{"compound": "Rb5Cl4I", "space_group": "P4/mmm", "system": "at 0.5 GPa", "method": "PBE", "lattice constant a [Å]": 9.536, "lattice constant c [Å]": 4.166, "density [g/cm³]": 3.051, "mean distance to the nearest neighbour [Å]": 3.357, "shortest distance from Cl to its first shell of neighbours [Å]": 3.290, "longest distance from Cl to its first shell of neighbours [Å]": 4.166}
{"compound": "Si4C3Ge", "space_group": "P63mc", "system": "-3% uniaxial strain along [0001]", "method": "PBEsol", "lattice constant a [Å]": 6.588, "lattice constant c [Å]": 5.227, "density [g/cm³]": 3.735, "mean distance to the nearest neighbour [Å]": 1.949, "shortest distance from Si to its first shell of neighbours [Å]": 1.891, "longest distance from Si to its first shell of neighbours [Å]": 2.008}
{"compound": "monoclinic tin germanide SnGe13", "space_group": "#8", "method": "PBE", "lattice constant a [Å]": 17.94, "lattice constant b [Å]": 4.129, "lattice constant c [Å]": 10.09, "density [g/cm³]": 5.091, "mean distance to the nearest neighbour [Å]": 2.506, "β of the conventional cell [°]": 111.9}
{"compound": "orthorhombic AlB3N4", "space_group": "#44", "method": "r2SCAN+D3(BJ)", "lattice constant a [Å]": 2.631, "lattice constant b [Å]": 13.36, "lattice constant c [Å]": 4.689, "density [g/cm³]": 2.326, "mean distance to the nearest neighbour [Å]": 1.495, "shortest distance from N to its first shell of neighbours [Å]": 1.363}
{"compound": "Sb4Se5S", "system": "sheet, +1.6% uniaxial strain in its plane, at right angles to a shortest lattice vector", "method": "PBEsol", "lattice constant a [Å]": 3.905, "lattice constant b [Å]": 14.33, "mean distance to the nearest neighbour [Å]": 2.608, "height between the outermost atoms [Å]": 6.761, "shortest distance from Se to its first shell of neighbours [Å]": 2.617, "longest distance from Se to its first shell of neighbours [Å]": 3.165}
{"compound": "monoclinic Zr2NiSiP", "space_group": "#12", "method": "PBE", "lattice constant a [Å]": 9.785, "lattice constant b [Å]": 3.824, "lattice constant c [Å]": 9.606, "β of the conventional cell [°]": 119.1}
{"compound": "R8 Ge", "system": "2.5 GPa", "method": "PBE", "lattice constant a [Å]": 9.901, "lattice constant c [Å]": 5.866, "density [g/cm³]": 5.812, "mean distance to the nearest neighbour [Å]": 2.493, "mean distance from the Ge site to its 4 nearest neighbours [Å]": 2.502, "measured": "Ge (Fd-3m) at ambient pressure: density 5.323 g/cm³ (at STP)"}
{"compound": "tetragonal ordered BaZr0.5Ti0.5O3", "space_group": "#123", "system": "(001) plane strained biaxially by +2.4%", "method": "PBEsol", "lattice constant a [Å]": 5.902, "lattice constant c [Å]": 4.057, "density [g/cm³]": 5.989, "mean distance to the nearest neighbour [Å]": 2.202, "shortest distance from Zr to its first shell of neighbours [Å]": 2.028, "longest distance from Zr to its first shell of neighbours [Å]": 2.150}
{"compound": "BiTe", "space_group": "R-3m", "system": "-1% biaxial strain in the (0001) plane", "method": "PBE", "lattice constant a [Å]": 4.789, "lattice constant c [Å]": 10.16, "density [g/cm³]": 8.305, "mean distance to the nearest neighbour [Å]": 3.243, "shortest distance from Bi to its first shell of neighbours [Å]": 3.243, "longest distance from Bi to its first shell of neighbours [Å]": 3.243, "measured": "unstrained BiTe (tsumoite, P-3m1): density 8.23 g/cm³ (calculated from X-ray cell)"}
{"compound": "rock-salt CsF", "method": "PBE", "lattice constant a [Å]": 6.117, "density [g/cm³]": 4.409, "mean distance to the nearest neighbour [Å]": 3.058, "measured": "a = 6.008 Å, density 4.64 g/cm³ (single crystal)"}
{"compound": "rhombohedral intermetallic ZnIn5", "space_group": "#155", "system": "(0001) plane strained biaxially by +0.5%", "method": "r²SCAN", "lattice constant a [Å]": 5.660, "lattice constant c [Å]": 16.14, "density [g/cm³]": 7.113, "mean distance to the nearest neighbour [Å]": 3.249, "shortest distance from In to its first shell of neighbours [Å]": 3.230, "longest distance from In to its first shell of neighbours [Å]": 3.344}
{"compound": "trigonal platinum nickel silicide PtNiSi", "space_group": "#156", "method": "PBE", "lattice constant a [Å]": 3.897, "lattice constant c [Å]": 6.272, "density [g/cm³]": 11.35, "mean distance to the nearest neighbour [Å]": 2.342}
{"compound": "SnGeRhVTe6", "system": "atomically thin sheet", "method": "PBE", "lattice constant a [Å]": 6.981, "mean distance to the nearest neighbour [Å]": 2.669, "height between the outermost atoms [Å]": 3.379, "shortest distance from Te to its first shell of neighbours [Å]": 2.637, "longest distance from Te to its first shell of neighbours [Å]": 2.818}
{"compound": "trigonal Ge5Si", "space_group": "#156", "system": "1.5 GPa", "method": "PBEsol", "lattice constant a [Å]": 3.965, "lattice constant c [Å]": 9.698, "density [g/cm³]": 4.921, "mean distance to the nearest neighbour [Å]": 2.416, "shortest distance from Si to its first shell of neighbours [Å]": 2.391, "longest distance from Si to its first shell of neighbours [Å]": 2.414}
{"compound": "tetragonal iron cobalt gallium carbide Fe3Co3Ga2C", "space_group": "#99", "method": "PBE", "lattice constant a [Å]": 3.769, "lattice constant c [Å]": 7.146, "density [g/cm³]": 8.108, "mean distance to the nearest neighbour [Å]": 2.183, "shortest distance from Co to its first shell of neighbours [Å]": 1.885, "longest distance from Co to its first shell of neighbours [Å]": 1.886}
{"compound": "rhombohedral GeSb2S4", "space_group": "#160", "system": "(0001) plane strained biaxially by -2.4%", "method": "rev-vdW-DF2", "lattice constant a [Å]": 3.772, "lattice constant c [Å]": 38.78, "density [g/cm³]": 4.634, "mean distance to the nearest neighbour [Å]": 2.641, "shortest distance from S to its first shell of neighbours [Å]": 2.499, "longest distance from S to its first shell of neighbours [Å]": 2.894}
{"compound": "hexagonal ordered Cd0.5Zn0.5S", "space_group": "#186", "method": "PBEsol", "lattice constant a [Å]": 3.938, "lattice constant c [Å]": 13.06, "density [g/cm³]": 4.580, "mean distance to the nearest neighbour [Å]": 2.373, "shortest distance from S to its first shell of neighbours [Å]": 2.314, "longest distance from S to its first shell of neighbours [Å]": 2.512}
{"compound": "trigonal SiC", "space_group": "#156", "method": "rev-vdW-DF2", "lattice constant a [Å]": 2.743, "lattice constant c [Å]": 10.15, "density [g/cm³]": 3.022, "mean distance to the nearest neighbour [Å]": 1.809, "shortest distance from Si to another atom [Å]": 1.805, "measured": "SiC (α (6H), P63mc): density 3.2 g/cm³"}
{"compound": "trigonal WVS2Te2", "space_group": "#156", "method": "PBE+D3(BJ)", "lattice constant a [Å]": 3.330, "lattice constant c [Å]": 12.62, "density [g/cm³]": 7.596, "mean distance to the nearest neighbour [Å]": 2.488}
{"compound": "trigonal indium aluminum phosphide In2AlP3", "space_group": "#156", "system": "+0.8% [0001] uniaxial strain", "method": "PBE", "lattice constant a [Å]": 4.093, "lattice constant c [Å]": 10.14, "density [g/cm³]": 3.947, "mean distance to the nearest neighbour [Å]": 2.477, "shortest distance from In to its first shell of neighbours [Å]": 2.541, "longest distance from In to its first shell of neighbours [Å]": 2.593}
{"compound": "orthorhombic rhenium cobalt silicide ReCo2Si7", "space_group": "#63", "method": "PBE", "lattice constant a [Å]": 3.248, "lattice constant b [Å]": 8.371, "lattice constant c [Å]": 19.89}
{"compound": "Sc3InN4", "space_group": "I4/mmm", "system": "+1% biaxial strain in the (001) plane", "method": "PBEsol", "lattice constant a [Å]": 4.556, "lattice constant c [Å]": 8.997, "density [g/cm³]": 5.436, "mean distance to the nearest neighbour [Å]": 2.222, "shortest distance from N to its first shell of neighbours [Å]": 2.167, "longest distance from N to its first shell of neighbours [Å]": 2.332}
{"compound": "HfSnO4", "space_group": "P21/c", "system": "+1% uniaxial strain along [001]", "method": "PBEsol", "lattice constant a [Å]": 5.794, "lattice constant b [Å]": 4.759, "lattice constant c [Å]": 5.819, "density [g/cm³]": 8.100, "mean distance to the nearest neighbour [Å]": 2.068, "shortest distance from Hf to its first shell of neighbours [Å]": 2.077}
{"compound": "cubic antiperovskite Ba3NAs", "system": "+0.5% [111] uniaxial strain", "method": "r²SCAN", "lattice constant a [Å]": 5.417, "density [g/cm³]": 5.233, "mean distance to the nearest neighbour [Å]": 2.931, "shortest distance from As to its first shell of neighbours [Å]": 3.822, "longest distance from As to its first shell of neighbours [Å]": 3.839, "mean transverse strain [%]": -0.130}
{"compound": "orthorhombic tungsten molybdenum silicide W2MoSi6", "space_group": "#21", "system": "+1.6% [100] uniaxial strain", "method": "PBE", "lattice constant a [Å]": 4.690, "lattice constant b [Å]": 7.995, "lattice constant c [Å]": 6.605, "density [g/cm³]": 8.475, "mean distance to the nearest neighbour [Å]": 2.573, "shortest distance from Si to its first shell of neighbours [Å]": 2.567}
{"compound": "tetragonal neodymium cobalt arsenide Nd5Co2As", "space_group": "#140", "method": "PBE", "lattice constant a [Å]": 7.799, "lattice constant c [Å]": 13.15}
{"compound": "monoclinic ordered TiVSi1.5Ge0.5", "space_group": "#6", "system": "-2% [010] uniaxial strain", "method": "r²SCAN", "lattice constant a [Å]": 4.920, "lattice constant b [Å]": 3.568, "lattice constant c [Å]": 6.430, "density [g/cm³]": 5.217, "mean distance to the nearest neighbour [Å]": 2.445, "shortest distance from Si to its first shell of neighbours [Å]": 2.342}
{"compound": "trigonal ordered MoSSe0.5Te0.5", "space_group": "#156", "system": "(0001) plane strained biaxially by -2%", "method": "rev-vdW-DF2", "lattice constant a [Å]": 3.228, "lattice constant c [Å]": 13.12, "density [g/cm³]": 6.485, "mean distance to the nearest neighbour [Å]": 2.481, "shortest distance from Se to its first shell of neighbours [Å]": 2.530, "longest distance from Se to its first shell of neighbours [Å]": 2.530}
{"compound": "TaAs2", "space_group": "C2/m", "system": "+0.8% biaxial strain in the (010) plane", "method": "PBEsol", "lattice constant a [Å]": 9.420, "lattice constant b [Å]": 3.356, "lattice constant c [Å]": 7.817, "density [g/cm³]": 10.23, "mean distance to the nearest neighbour [Å]": 2.608, "shortest distance from Ta to its first shell of neighbours [Å]": 2.660, "measured": "TaAs2 (monoclinic C2/m): a = 9.343, b = 3.386, c = 7.762 Å (X-ray powder diffraction, on the paper's own axes); unstrained TaAs2 (NbAs2 type, C2/m): density 10.34 g/cm³ (X-ray density, X-ray diffraction)"}
{"compound": "tetragonal ordered Ta0.8Nb0.2C", "space_group": "#139", "method": "PBE", "lattice constant a [Å]": 3.168, "lattice constant c [Å]": 22.39, "density [g/cm³]": 12.96, "mean distance to the nearest neighbour [Å]": 2.232, "shortest distance from Nb to its first shell of neighbours [Å]": 2.240, "longest distance from Nb to its first shell of neighbours [Å]": 2.248}
{"compound": "face-centered cubic Pd", "system": "5 GPa", "method": "PBE", "lattice constant a [Å]": 3.905, "density [g/cm³]": 11.87, "mean distance to the nearest neighbour [Å]": 2.761, "shortest distance from Pd to its first shell of neighbours [Å]": 2.761, "longest distance from Pd to its first shell of neighbours [Å]": 2.761, "change in volume [%]": -2.708, "measured": "Pd (cubic, Fm-3m) at ambient pressure: density 12.02 g/cm³ (293 K); Pd (fcc, Fm-3m) at ambient pressure: a = 3.891 Å"}
{"compound": "orthorhombic nickel indium antimonide Ni2InSb", "space_group": "#71", "method": "PBE", "lattice constant a [Å]": 4.427, "lattice constant b [Å]": 4.696, "lattice constant c [Å]": 6.352, "density [g/cm³]": 8.903, "mean distance to the nearest neighbour [Å]": 2.716}